LDA run on 3R-S₂W, +3.6% uniaxial strain along [11-20] finished: volume = 17.1 Å³/atom [expt.: unstrained S2W (R3m): volume = 17.74 Å³/atom (diffraction)]